Simulation summary

BiO2SSb (P21/m) was studied in G0W0 with spin-orbit coupling, where its calculated band gap Eg equals 2.19 eV.
KN2Ta (P4/nmm) was studied in HSE06 hybrid DFT, where its calculated band gap Eg equals 1.04 eV. Experiment gives KN2Ta (Pbca) a band gap of 2.5 eV (powder, diffuse reflectance).
Within HSE06 hybrid DFT, Ca5Sb4O15 (P-3c1) is found to have a calculated band gap Eg of 3.09 eV.
Ac3CdNaO6 (R3m) was studied in HSE06 hybrid DFT, where its calculated band gap Eg equals 2.69 eV.
Within an optimally tuned hybrid with spin-orbit coupling, As4NbO20Ta3 (P21) is found to have a calculated band gap Eg of 5.94 eV.
HfO12Sn4Zr3 (Pc) was studied in G0W0 with spin-orbit coupling, where its calculated band gap Eg equals 2.57 eV.
Within r2SCAN meta-GGA, Mg2HgF6 (P42/mnm) is found to have a calculated band gap Eg of 3.42 eV.
Ca3Ge7Lu3Ni16 (R3m) was studied in r2SCAN meta-GGA, where its calculated band gap Eg equals 0.00 eV.
La2NP (R-3m) was studied in HSE06 hybrid DFT, where its calculated band gap Eg equals 0.10 eV.
Within r2SCAN meta-GGA, Ba3MgSn3 (Pmmn) is found to have a calculated band gap Eg of 0.00 eV.
Within DD-r²SCANH with spin-orbit coupling, N3NaZr2 (Immm) is found to have a calculated band gap Eg of 1.89 eV.
LiO3Ta3 (Pm-3m) was studied in r2SCAN meta-GGA, where its calculated band gap Eg equals 0.00 eV.
Within HSE06 hybrid DFT, K3O13Si2Ta3 (P-62m) is found to have a calculated band gap Eg of 4.58 eV. Measurements on K3O13Si2Ta3 (phase not stated) find a band gap of 4.1 eV (powder).
Within HSE06 hybrid DFT, As2Ge3Mg2Te (P-4m2) is found to have a calculated band gap Eg of 0.28 eV.
BaMg2Pt (Cmcm) was studied in r²SCAN+rVV10, where its calculated band gap Eg equals 0.00 eV.
AgInMg2S4 (I-42m) was studied in HSE06 hybrid DFT, where its calculated band gap Eg equals 2.85 eV.
Within HSE06 hybrid DFT, Bi2Mg5Te2 (P42/nmc) is found to have a calculated band gap Eg of 1.21 eV.
Within r2SCAN meta-GGA, CdIn2PdTe4 (I-42m) is found to have a calculated band gap Eg of 0.00 eV.
CaGaS4Y4 (I4/m) was studied in r2SCAN meta-GGA, where its calculated band gap Eg equals 0.00 eV.
Within r2SCAN meta-GGA, Ti8Ru16Si8H (Imm2) (no spin) is found to have a calculated band gap Eg of 0.00 eV.
Within HSE06 hybrid DFT, tungsten dinitride (WN2) (P63/mmc) is found to have a calculated band gap Eg of 1.96 eV.
Within r²SCAN+rVV10, Ti3SnO8 (P2) is found to have a calculated band gap Eg of 2.87 eV.
Ba2H2O4 (C2/m) was studied in HSE06 hybrid DFT, where its calculated band gap Eg equals 4.89 eV.
AsGe2N39Si18Zn20 (P1) was studied in DD-RSH-CAM with spin-orbit coupling, where its calculated band gap Eg equals 3.67 eV.
Within r2SCAN meta-GGA, orthorhombic molybdenum nickel boride is found to have a calculated band gap Eg of 0.00 eV. In experiments on Mo2NiB2 (Immm), the band gap is 0 eV (metallic, no gap).
Cd14GeTe16 (P1) was studied in r²SCAN+rVV10, where its calculated band gap Eg equals 0.83 eV.
Bi2Ca7S10 (P1) was studied in G0W0 with spin-orbit coupling, where its calculated band gap Eg equals 2.45 eV.
Within HSE06 hybrid DFT, Sr2BN2Cl (Pnma) is found to have a calculated band gap Eg of 3.89 eV.
Within DFT (PBEsol), BaF20Nb6Sr2 (C2/c) is found to have a calculated band gap Eg of 1.44 eV.
Am2O5Sr2 (Cmcm) was studied in HSE06 hybrid DFT, where its calculated band gap Eg equals 2.34 eV.
Within r2SCAN meta-GGA, Fe2KNi (Cmcm) is found to have a calculated band gap Eg of 0.00 eV.
Within r²SCAN+rVV10, BaN2Ti (Cmce) is found to have a calculated band gap Eg of 1.56 eV.